Relaxed structures from a DFT study of Cu on Al's site in Y3Al5O12 (Ia-3d)

They can include metastable forms and reference structures, such as a clean host or a free molecule. Learned potentials proposed many of the starting structures, and made any amorphous part.

A periodic cell (Al19CuO48Y12, charge +2), relaxed in HSE06 with forces of up to 0.25 eV/Å left:
80
Lattice="6.0052 6.0052 -6.0052 6.0052 6.0052 6.0052 6.0052 -6.0052 -6.0052" pbc="T T T"
O 11.667 0.577 -10.244
Al 9.011 -2.996 -9.004
Al 10.489 -0.038 -8.998
O 13.217 2.389 -8.636
O 9.395 1.21 -8.422
Al 12.009 2.997 -7.489
O 8.386 3.359 -7.226
O 7.799 -0.341 -6.609
O 6.59 -4.235 -6.35
O 12.62 4.217 -6.363
O 11.41 1.791 -6.347
Cu 6.009 -5.995 -6.006
Al 9.004 -1.483 -6.005
Al 6.009 0.006 -6.002
Y 9.019 1.501 -6.007
Al 9.032 4.475 -6.041
Y 14.94 4.476 -6.003
O 6.595 1.813 -5.637
O 10.225 -0.359 -5.393
O 7.801 5.657 -5.402
O 13.815 6.376 -5.415
O 8.399 -2.626 -4.794
O 14.403 2.628 -4.789
O 9.603 3.382 -4.793
Y 6.017 -2.925 -4.468
Al 6.051 3.003 -4.468
Y 12.008 3.011 -4.499
O 6.377 -0.597 -4.209
O 12.38 0.589 -4.193
O 11.668 5.404 -4.211
O 8.634 1.216 -3.612
O 15.371 4.784 -3.628
O 9.381 7.213 -3.615
O 4.803 2.423 -3.375
O 13.229 8.4 -3.372
O 7.239 3.634 -3.349
Y 10.485 0.001 -3.066
Al 3.012 -2.997 -2.997
Y 4.509 0.013 -3.008
Al 7.501 0.012 -2.987
Al 9.013 3.007 -2.995
Al 10.525 6.004 -3.007
Y 13.514 6.001 -2.991
Y 7.542 6.012 -2.923
O 4.802 -2.381 -2.617
O 10.788 2.378 -2.642
O 13.221 3.591 -2.619
O 8.645 -1.199 -2.382
O 2.654 1.234 -2.367
O 9.394 4.798 -2.381
O 6.358 0.611 -1.782
O 5.647 5.422 -1.8
O 11.652 6.616 -1.788
Y 6.016 3.005 -1.495
Al 11.976 3.011 -1.523
Y 12.015 8.945 -1.524
O 8.42 2.63 -1.199
O 3.623 3.394 -1.209
O 9.629 8.651 -1.195
O 4.204 -0.357 -0.581
O 10.223 0.354 -0.593
O 7.804 6.376 -0.598
O 11.431 4.205 -0.359
Al 6.007 0.006 0.006
Y 3.08 1.548 0.007
Al 8.998 1.539 0.048
Y 9.007 4.512 0.012
Al 6.012 6.009 0.006
Al 9.024 7.502 0.012
O 5.408 1.799 0.371
O 6.616 4.223 0.358
O 11.442 10.258 0.362
O 10.227 6.358 0.613
O 9.645 2.655 1.231
Al 6.017 3.017 1.5
O 8.633 4.803 2.425
O 4.808 3.621 2.647
Al 3.01 3.007 3.009
Al 7.538 6.049 3.007
O 6.361 5.429 4.25

A periodic cell (Al19CuO48Y12, charge +1, net moment 3 μB), relaxed in HSE06 with forces of up to 0.13 eV/Å left:
80
Lattice="6.0052 6.0052 -6.0052 6.0052 6.0052 6.0052 6.0052 -6.0052 -6.0052" pbc="T T T"
O 11.665 0.687 -10.223
Al 9 -2.955 -8.997
Al 10.516 0.024 -9.017
Al 9.002 3.008 -9.001
Al 15.008 3.006 -8.992
O 13.223 2.401 -8.637
O 9.376 1.224 -8.407
Al 12.02 3 -7.498
O 8.408 3.369 -7.22
O 6.754 -4.244 -6.586
O 7.789 -0.366 -6.603
O 11.402 1.79 -6.377
O 12.629 4.21 -6.368
Al 8.993 -1.505 -6.003
Al 6.015 0.001 -6
Al 12.005 0.003 -6.016
Y 9.006 1.499 -6.008
Al 9.029 4.497 -6.018
Y 15.012 4.502 -6.005
Al 12.034 5.999 -6.009
O 6.603 1.781 -5.633
O 10.214 -0.372 -5.409
O 7.856 5.656 -5.367
O 13.81 6.372 -5.397
O 8.373 -2.649 -4.793
O 14.425 2.622 -4.771
O 9.615 3.365 -4.8
Y 5.992 -2.97 -4.454
Al 5.992 2.966 -4.481
Y 12.006 2.999 -4.529
O 6.356 -0.604 -4.198
O 12.362 0.604 -4.221
O 11.636 5.41 -4.228
O 8.638 1.211 -3.611
O 15.398 4.808 -3.611
O 9.387 7.222 -3.589
O 7.202 3.598 -3.367
O 13.222 8.418 -3.366
O 4.761 2.364 -3.341
Y 4.517 0.004 -2.995
Al 7.508 0.005 -2.995
Y 10.489 -0.011 -3.024
Al 9.002 3 -3.011
Y 7.517 6.007 -2.997
Al 10.515 5.996 -2.998
Y 13.517 6.027 -3.02
O 10.799 2.409 -2.66
O 13.224 3.668 -2.679
O 4.811 -2.39 -2.641
O 8.635 -1.215 -2.401
O 9.374 4.79 -2.395
O 2.493 1.25 -2.303
O 6.374 0.61 -1.787
O 5.646 5.41 -1.81
O 11.652 6.585 -1.786
Al 12 3.076 -1.585
Y 6.014 3.015 -1.495
Y 11.993 8.982 -1.504
O 8.4 2.644 -1.21
O 3.606 3.36 -1.199
O 9.611 8.641 -1.204
O 4.234 -0.367 -0.625
O 10.199 0.376 -0.646
O 7.797 6.372 -0.604
O 11.431 4.158 -0.345
Al 9.002 1.514 0.004
Y 8.997 4.507 -0.004
Al 9.014 7.501 0.006
Cu 12.023 11.954 -0.018
Y 3.125 1.503 0.094
O 5.419 1.792 0.369
O 6.615 4.223 0.367
O 11.361 10.167 0.382
O 10.228 6.354 0.599
O 9.61 2.65 1.218
Al 6.011 3.015 1.504
O 8.662 4.825 2.409
O 4.776 3.594 2.622
Al 7.469 5.978 2.985
O 6.344 5.304 4.163

A periodic cell (Al19CuO48Y12, charge -1, net moment 1 μB), relaxed in HSE06:
80
Lattice="6.0052 6.0052 -6.0052 6.0052 6.0052 6.0052 6.0052 -6.0052 -6.0052" pbc="T T T"
O 11.637 0.77 -9.987
Al 9.01 3 -9.003
Al 10.498 0.019 -8.925
O 13.255 2.44 -8.614
O 9.326 1.209 -8.349
Al 12.015 3.006 -7.508
O 8.422 3.377 -7.207
O 7.791 -0.386 -6.598
O 6.68 -4.143 -6.374
O 11.404 1.784 -6.393
O 12.607 4.212 -6.36
Al 9.007 -1.514 -5.995
Al 6.007 -0.002 -6
Y 8.994 1.497 -5.996
Al 9.032 4.501 -5.992
Y 15.046 4.513 -6.005
Cu 6.007 6.003 -6
Al 12.012 6.003 -6
O 6.629 1.782 -5.64
O 10.215 -0.368 -5.397
O 13.795 6.364 -5.379
O 7.874 5.629 -5.317
O 8.407 -2.642 -4.785
O 14.423 2.646 -4.79
O 9.632 3.35 -4.792
Y 6.01 -3.035 -4.493
Al 6 2.979 -4.497
Y 12.012 2.993 -4.508
O 12.386 0.651 -4.252
O 6.374 -0.592 -4.206
O 11.63 5.405 -4.215
O 8.646 1.217 -3.601
O 15.392 4.806 -3.573
O 9.366 7.213 -3.59
O 7.211 3.593 -3.365
O 13.227 8.401 -3.364
O 4.799 2.38 -3.344
Y 4.515 -0.002 -2.993
Al 7.521 -0.001 -2.998
Y 10.532 -0.019 -2.991
Al 3.004 3 -2.998
Al 9.01 3 -2.998
Y 7.488 6.02 -3.004
Al 10.498 6.002 -2.997
Y 13.504 6.002 -3.003
Al 9.01 9.005 -2.998
O 13.221 3.621 -2.652
O 4.792 -2.401 -2.631
O 10.808 2.408 -2.631
O 8.654 -1.212 -2.406
O 2.627 1.194 -2.423
O 9.373 4.783 -2.395
O 6.39 0.596 -1.781
O 11.645 6.593 -1.79
O 5.633 5.349 -1.744
Y 6.007 3.008 -1.488
Al 12.019 3.022 -1.499
Y 12.009 9.036 -1.503
O 8.387 2.65 -1.205
O 3.595 3.355 -1.206
O 9.613 8.643 -1.211
O 10.146 0.372 -0.678
O 4.224 -0.363 -0.617
O 7.804 6.369 -0.599
O 11.39 4.219 -0.356
Y 2.974 1.488 0.009
Al 8.988 1.5 -0.004
Y 9.025 4.503 0
Al 6.007 6.003 0.005
Al 9.013 7.514 -0.001
O 5.412 1.789 0.364
O 6.615 4.217 0.397
O 11.34 10.144 0.378
O 10.229 6.386 0.602
O 9.597 2.623 1.212
Al 6.004 2.995 1.512
O 8.692 4.791 2.354
O 4.764 3.561 2.619
Al 7.521 5.981 2.929
O 6.382 5.232 3.992

A periodic cell (Al19CuO48Y12, charge +2), relaxed in DD-RSH-CAM:
80
Lattice="6.0052 6.0052 -6.0052 6.0052 6.0052 6.0052 6.0052 -6.0052 -6.0052" pbc="T T T"
O 11.673 0.561 -10.258
Al 10.488 -0.035 -9.004
O 13.218 2.403 -8.637
O 9.393 1.209 -8.437
Al 12.011 2.999 -7.491
O 8.399 3.356 -7.224
O 7.802 -0.34 -6.59
O 12.609 4.217 -6.364
O 6.565 -4.253 -6.343
O 11.425 1.797 -6.345
Al 9.004 -1.486 -6.004
Al 6.011 0.005 -5.999
Y 9.021 1.504 -6.004
Al 9.011 4.483 -6.04
Y 14.943 4.476 -6.006
O 6.576 1.818 -5.636
O 10.223 -0.359 -5.406
O 7.757 5.667 -5.445
O 13.829 6.374 -5.434
O 8.409 -2.632 -4.797
O 14.418 2.63 -4.792
O 9.579 3.388 -4.797
Y 6.016 -2.922 -4.465
Al 6.051 3.01 -4.471
Y 12.011 3.016 -4.501
O 6.376 -0.588 -4.207
O 12.379 0.571 -4.186
O 11.671 5.42 -4.208
O 8.636 1.213 -3.598
O 15.367 4.786 -3.61
O 9.379 7.213 -3.602
O 4.808 2.442 -3.376
O 13.223 8.412 -3.374
O 7.235 3.621 -3.344
Y 10.481 -0.001 -3.073
Al 3.008 -2.997 -2.997
Y 4.512 0.01 -3.005
Al 7.502 0.01 -2.987
Al 3.008 3.008 -2.997
Al 9.013 3.008 -2.997
Al 10.524 6.006 -3.006
Y 13.515 6.006 -2.989
Y 7.546 6.017 -2.92
O 4.803 -2.397 -2.619
O 10.791 2.394 -2.649
O 13.219 3.574 -2.618
O 8.648 -1.197 -2.391
O 2.659 1.23 -2.384
O 9.391 4.803 -2.396
O 6.355 0.596 -1.786
O 5.648 5.444 -1.807
O 11.651 6.603 -1.787
Y 6.015 3 -1.493
Al 11.975 3.005 -1.522
Y 12.01 8.937 -1.529
O 8.448 2.628 -1.197
O 3.608 3.385 -1.202
O 9.617 8.648 -1.197
O 4.198 -0.358 -0.559
O 7.804 6.375 -0.588
O 10.27 0.349 -0.548
O 11.45 4.197 -0.358
Cu 0.005 0.005 0.006
Al 6.011 0.005 0.006
Y 3.083 1.539 0.012
Al 9.016 1.533 0.047
Y 9.005 4.512 0.01
Al 6.011 6.01 0.006
Al 9.023 7.502 0.01
O 11.461 10.269 0.35
O 5.417 1.798 0.37
O 6.601 4.219 0.351
O 10.224 6.355 0.597
O 9.627 2.66 1.23
Al 6.016 3.017 1.497
O 8.633 4.807 2.443
O 4.808 3.613 2.643
Al 3.008 3.008 3.009
Al 7.538 6.051 3.011
O 6.353 5.455 4.264

A periodic cell (Al19CuO48Y12, charge +2), relaxed in DD-RSH-CAM with forces of up to 0.17 eV/Å left:
80
Lattice="6.0052 6.0052 -6.0052 6.0052 6.0052 6.0052 6.0052 -6.0052 -6.0052" pbc="T T T"
O 11.575 0.393 -10.203
Al 10.425 -0.103 -8.853
O 13.186 2.356 -8.677
O 9.389 1.204 -8.402
Al 12.008 2.988 -7.508
O 8.448 3.359 -7.221
O 7.795 -0.34 -6.6
O 11.426 1.786 -6.37
O 12.592 4.21 -6.372
O 6.604 -4.186 -6.306
Al 9.004 -1.464 -6.003
Y 9.001 1.499 -5.987
Al 9.132 4.423 -6.039
Y 14.935 4.494 -6.037
Al 12.02 6.019 -5.989
O 6.596 1.82 -5.643
O 10.217 -0.349 -5.401
O 7.788 5.494 -5.352
O 13.806 6.38 -5.412
O 8.422 -2.605 -4.797
O 14.425 2.643 -4.796
O 9.64 3.349 -4.78
Y 6.08 -2.781 -4.493
Al 6.037 3.008 -4.475
Y 12.02 2.984 -4.492
O 6.381 -0.549 -4.214
O 12.375 0.6 -4.218
O 11.649 5.424 -4.22
O 8.641 1.22 -3.578
O 15.344 4.773 -3.571
O 9.344 7.195 -3.644
O 4.81 2.435 -3.353
O 7.249 3.624 -3.357
O 13.242 8.43 -3.365
Al 3.033 -3.001 -3.007
Y 4.502 0.047 -3.015
Al 7.507 0.021 -2.978
Y 10.491 -0.011 -3.048
Al 9.032 3.002 -2.976
Al 15 3.005 -3.009
Al 10.515 6.017 -3.019
Y 13.488 6.021 -3.014
Y 7.561 6.015 -2.825
O 4.816 -2.375 -2.634
O 10.808 2.406 -2.615
O 13.217 3.585 -2.627
O 8.617 -1.229 -2.424
O 2.637 1.225 -2.395
O 9.392 4.813 -2.389
O 6.354 0.592 -1.777
O 5.652 5.394 -1.751
O 11.642 6.634 -1.808
Y 6.05 2.994 -1.484
Al 12.007 3.019 -1.491
Y 12.023 9.002 -1.511
O 8.422 2.659 -1.185
O 3.603 3.397 -1.196
O 9.59 8.646 -1.22
O 10.166 0.351 -0.654
O 7.817 6.368 -0.577
O 4.172 -0.314 -0.549
O 11.438 4.254 -0.371
Cu 11.945 0.032 -0.133
Al 9.008 1.516 0.014
Y 3.074 1.608 -0.034
Y 9.031 4.503 0.038
Al 6.01 6.009 0.034
Al 12.006 6.054 -0.022
Al 9.026 7.518 0.01
O 5.412 1.806 0.368
O 6.609 4.225 0.382
O 11.489 10.262 0.398
O 10.231 6.386 0.6
O 9.674 2.611 1.225
Al 6.021 3.011 1.506
O 8.667 4.808 2.404
O 4.794 3.58 2.637
Al 3.013 3 2.993
Al 7.525 6.023 2.97
O 6.372 5.407 4.158

A periodic cell (Al19CuO48Y12, charge +1, net moment 1 μB), relaxed in DD-RSH-CAM:
80
Lattice="6.0052 6.0052 -6.0052 6.0052 6.0052 6.0052 6.0052 -6.0052 -6.0052" pbc="T T T"
O 11.661 0.609 -10.213
Al 10.514 0 -9.002
Al 9.006 3.008 -9.001
Al 15.006 3 -9.001
O 13.22 2.412 -8.649
O 9.379 1.214 -8.422
Al 12.018 2.995 -7.5
O 8.415 3.363 -7.221
O 7.792 -0.367 -6.597
O 11.422 1.79 -6.367
O 12.632 4.195 -6.367
Al 8.991 -1.51 -6.012
Al 6.005 0.019 -5.997
Al 12.008 0 -6.007
Y 9.008 1.499 -6.008
Al 9.02 4.499 -6.026
Y 15.009 4.493 -5.999
Cu 5.998 5.889 -5.99
Al 12.054 5.98 -6.014
O 6.602 1.782 -5.642
O 10.208 -0.377 -5.415
O 7.846 5.69 -5.433
O 13.825 6.365 -5.419
O 8.356 -2.688 -4.844
O 14.429 2.636 -4.776
O 9.589 3.368 -4.811
Y 5.981 -2.942 -4.452
Al 6.007 2.96 -4.487
Y 12.022 2.986 -4.527
O 6.362 -0.593 -4.204
O 12.372 0.589 -4.204
O 11.66 5.416 -4.217
O 8.643 1.211 -3.595
O 15.388 4.79 -3.582
O 9.391 7.222 -3.595
O 7.213 3.597 -3.378
O 13.224 8.42 -3.369
O 4.797 2.389 -3.343
Y 4.503 0.018 -2.995
Al 7.51 0.002 -3.002
Y 10.502 -0.016 -3.03
Al 3.009 3 -2.981
Al 8.995 3.012 -3.023
Y 7.517 6.02 -2.994
Al 10.521 6.004 -3.007
Y 13.527 6.021 -3.012
O 10.776 2.448 -2.677
O 4.805 -2.408 -2.629
O 13.218 3.623 -2.635
O 8.646 -1.218 -2.434
O 2.607 1.216 -2.35
O 9.377 4.804 -2.418
O 6.382 0.588 -1.788
O 5.654 5.418 -1.797
O 11.654 6.59 -1.796
Al 11.912 3.172 -1.599
Y 6.034 3.018 -1.506
Y 11.996 8.973 -1.515
O 8.422 2.655 -1.208
O 3.616 3.353 -1.191
O 9.588 8.643 -1.211
O 4.256 -0.39 -0.591
O 10.225 0.385 -0.61
O 7.797 6.377 -0.588
O 12.429 1.811 -0.484
O 11.397 4.24 -0.347
Al 9.01 1.519 0.003
Y 8.991 4.522 0.018
Al 9.008 7.51 0.008
Y 3.211 1.488 0.068
O 5.45 1.785 0.365
O 6.601 4.218 0.364
O 11.385 10.149 0.374
O 10.218 6.38 0.6
O 9.609 2.651 1.213
Al 6.021 3.013 1.502
O 8.654 4.808 2.421
O 4.778 3.574 2.613
Al 7.504 6.003 3.015
O 6.351 5.344 4.183

A periodic cell (Al19CuO48Y12, charge -1, atomic moments summing to 1 μB), relaxed in r2SCAN with forces of up to 0.12 eV/Å left:
80
Lattice="6.0052 6.0052 -6.0052 6.0052 6.0052 6.0052 6.0052 -6.0052 -6.0052" pbc="T T T"
O 11.637 0.676 -10.153
Al 10.509 0.007 -8.989
O 13.233 2.4 -8.644
O 9.363 1.214 -8.389
Al 12.021 3.002 -7.518
O 8.435 3.384 -7.208
O 7.792 -0.383 -6.608
O 6.698 -4.138 -6.388
O 11.418 1.782 -6.392
O 12.62 4.214 -6.376
Al 9.012 -1.512 -6.009
Al 6.009 0.002 -6.009
Y 9.007 1.493 -6.006
Al 9.094 4.488 -5.987
Y 15.025 4.534 -6.024
O 6.631 1.782 -5.643
O 10.223 -0.368 -5.416
O 13.76 6.388 -5.352
O 8.033 5.623 -5.229
O 8.421 -2.641 -4.794
O 14.415 2.637 -4.786
O 9.668 3.32 -4.793
Y 6.014 -3.031 -4.521
Al 6.004 2.98 -4.502
Y 12.022 2.992 -4.505
O 6.374 -0.594 -4.222
O 12.38 0.624 -4.226
O 11.619 5.399 -4.225
O 8.642 1.218 -3.609
O 15.389 4.797 -3.598
O 9.404 7.255 -3.565
O 4.797 2.381 -3.359
O 7.221 3.593 -3.384
O 13.229 8.418 -3.362
Al 3.008 -3.001 -3.005
Y 4.52 0.002 -2.997
Al 7.516 -0.001 -3.009
Y 10.51 -0.002 -2.972
Al 3.008 3.004 -3.005
Al 9.012 3.004 -3.005
Y 7.517 6.01 -3.034
Al 10.506 6.01 -3
Y 13.51 6.007 -3.014
O 13.228 3.628 -2.651
O 4.797 -2.41 -2.647
O 10.803 2.415 -2.626
O 8.619 -1.244 -2.443
O 2.638 1.21 -2.412
O 9.382 4.788 -2.401
O 6.405 0.612 -1.783
O 5.644 5.385 -1.785
O 11.651 6.602 -1.79
Y 6.004 3.017 -1.502
Al 12.022 3.026 -1.508
Y 12.009 9.04 -1.493
O 8.357 2.687 -1.217
O 3.61 3.372 -1.225
O 9.604 8.65 -1.213
O 9.995 0.386 -0.779
O 4.265 -0.379 -0.658
O 7.8 6.377 -0.593
O 11.393 4.226 -0.369
Cu 0.007 0.003 -0.003
Al 6.01 0.002 -0.002
Y 3.001 1.478 0.015
Al 8.933 1.52 -0.022
Y 9.017 4.516 -0.005
Al 6.009 6.006 -0.002
Al 9.012 7.519 0
O 5.404 1.795 0.368
O 6.607 4.226 0.384
O 11.331 10.147 0.378
O 10.233 6.391 0.598
O 9.589 2.626 1.199
Al 6.003 3.007 1.509
O 8.663 4.795 2.38
O 4.791 3.611 2.634
Al 3.008 3.005 3.001
Al 7.516 6.003 2.978
O 6.391 5.333 4.144
